Formula & Space group & Case & Functional & Remark & V/N [Å^3/atom] & lab value \\
\hline
BaPd2Sn & R-3m & - & SCAN+rVV10 & - & 25 & - \\
TaNi5 & Cmmm & - & r2SCAN+rVV10 & - & 11 & - \\
orthorhombic CaGeO3 perovskite & - & -2.25% isotropic strain within the (100) plane & GGA-PBEsol & - & 10 & unstrained CaGeO3 (Pnma): volume = 10.32 Å³/atom (diffraction) \\
Si6GeCSn4 & #5 & +1.2% isotropic strain within the (001) plane & HISS & - & 23 & - \\
HfCdZn intermetallic & #129 & - & OFR2 & - & 19 & - \\
HfMoSi2C4 & P3m1 & -2% biaxial strain in the (0001) plane & HSE03 & - & 12 & - \\
TlScF6 & R-3 & +2.4% uniaxial strain along [0001] & PET-MAD-S 1.6 (machine-learned potential) & - & 15 & - \\
elpasolite Cs2KAlF6 & Fm-3m & - & r²SCAN & - & 17 & - \\
sodium bismuth fluoride NaBiF4 & #123 & - & GGA-PBEsol & - & 14 & - \\
WRuCu2 intermetallic & #139 & - & MACE-MPA-0 (machine-learned potential) & - & 13 & - \\
YMgAl intermetallic & #189 & - & OFR2 & - & 23 & - \\
BiTeF & #186 & - & GGA-PBEsol & - & 27 & - \\
CrCo8 intermetallic & #139 & - & r²SCAN & doubtful: the cell isn't fully relaxed & 11 & - \\
zirconium manganese cobalt germanide ZrMnCoGe & #216 & +1.5% isotropic strain within the (001) plane & r2SCAN+rVV10 & - & 14 & - \\
TaSnSe2 & P-6m2 & -0.75% uniaxial strain along [1-100] & MACE-MPA-0 (machine-learned potential) & - & 24 & - \\
LuOF & P21/c & - & GGA-PBEsol & - & 13 & - \\
TiMo3 intermetallic & #71 & - & HSE06 & - & 15 & - \\
In2Ga2As3Sb & #156 & -1.6% [1-100] uniaxial strain & r2SCAN50 & - & 26 & - \\
Hf2Co & I4/mcm & - & SCAN+rVV10 & - & 17 & - \\
Pb3Sn3Se4S2 & P1 & - & LDA & - & 27 & - \\
MoSi2C3 & #186 & - & MACE-MPA-0 (machine-learned potential) & - & 11 & - \\
MgNi2Ga intermetallic & #194 & - & GGA-PBEsol & - & 14 & - \\
cubic KZnF3 & - & at p = 10 GPa & r²SCAN & - & 12 & KZnF3 (Pm-3m) at ambient pressure: volume = 13.29 Å³/atom (diffraction) \\
BiAgSeS & #156 & - & SevenNet-0 (machine-learned potential) & - & 27 & - \\
lanthanum nickel oxide LaNiO2 & #123 & -1.6% isotropic strain within the (001) plane & PET-OMat-S (machine-learned potential) & - & 13 & - \\
calcium gold nitride Ca2AuN & #160 & - & r²SCAN & - & 20 & Ca2AuN (Cmcm): volume = 19.89 Å³/atom (diffraction) \\
Au3Ag2 intermetallic & #12 & -2.4% isotropic strain within the (001) plane & r²SCAN & - & 17 & - \\
magnesium indium tin arsenide MgIn2SnAs4 & #121 & +0.5% isotropic strain within the (001) plane & CHGNet 0.3.0 (machine-learned potential) & - & 29 & - \\
calcium manganese chromium selenide CaMnCr4Se8 & #216 & - & HSE06 & - & 23 & - \\
NaAlPH & #186 & - & r²SCAN & - & 17 & - \\
yttrium platinum silicide Y2Pt3Si & #166 & - & OFR2 & - & 18 & - \\
fluorite-type BaBr2 & - & - & revPBE0 & - & 40 & BaBr2 (Pnma): volume = 33.90 Å³/atom (diffraction) \\